Calculated properties

| Crystal | Symmetry | System | Functional | Remark | Result | expt. |
|---|---|---|---|---|---|---|
| TaTi4Al5 | P4/mmm | - | mBEEF | - | density of electronic states g(E) within roughly 0.2 eV on either side of the Fermi level 0.707 states/eV per atom | - |
| Sc3In3Al2N8 | P2/m | uniaxial [010] strain of -3%, laterally clamped | DFT (PBEsol) | - | E(ε) − E(0) 13.22 meV atom⁻¹; stress along the uniaxial loading direction (positive for tension) -13.28 GPa | - |
| Cs2MoOF5 | I4mm | -3.6% (001) biaxial strain, out-of-plane dimension fixed | DFT-LDA | - | maximum local spin moment 0.812 Bohr magnetons; E(ε) − E(0) 10.31 meV atom⁻¹; mean in-plane stress (negative in compression) -2.775 GPa | - |
| Ti2NbNi | Cmmm | - | r2SCAN+rVV10 | - | density of electronic states g(E) within roughly 0.4 eV on either side of the Fermi level 1.091 states/eV per atom | - |
| MgZn3Se2Te2 | Cm | - | DD-r2SCANH | - | calculated band-gap energy 2.27 eV | - |
| Mn2CoSn3 | Cmmm | - | HSEsol | - | density of electronic states g(E) within roughly 0.2 eV on either side of the Fermi level 0.342 states/eV per atom; degree of spin polarisation around E_F -9.37 %; maximum local spin moment 3.997 Bohr magnetons | - |
| Ru4Al3Sn | Pmmm | constrained to the Ru4Al3Ge lattice | r2SCAN meta-GGA | - | total EPC strength λ 0.335; average distance an electron travels between collisions at 300 K 9.684 nm | - |
| CS14 | R-3m | external pressure of 3 GPa | rVV10 | without LO-TO splitting | maximum zone-center phonon frequency (no LO-TO splitting) 1484 cm^-1 | - |
| AgBC4P3N | R3m | - | r2SCAN meta-GGA | - | calculated band-gap energy 3.43 eV | - |
| CuAu-type NbIr | - | - | r2SCAN meta-GGA | - | a-axis lattice constant 2.861 Å; length of lattice vector c 3.871 Å; density ρ 14.94 g cm⁻³; average nearest-neighbour interatomic distance 2.800 Å; minimum distance from Ir to its nearest neighbors 2.800 Å; maximum first-shell Ir–neighbour separation r_max 2.861 Å | a = 2.848, c = 3.863 Å (diffraction), density 15.2 g/cm³ (L1_0) |
| HfWSe4 | C2/m | - | r2SCAN meta-GGA | doubtful: it includes the strain energy of another functional's geometry | E_form -0.85 eV per atom | - |
| MgBeZn2Te4 | R3m | - | PET-OMAD-S (machine-learned potential) | - | Voigt–Reuss–Hill shear modulus 20.52 GPa; VRH Young's modulus 53.62 GPa; elastic stiffness coefficient c11 76.14 GPa; elastic stiffness coefficient c12 30.57 GPa; elastic stiffness coefficient c13 28.38 GPa; elastic stiffness coefficient c33 90.15 GPa | - |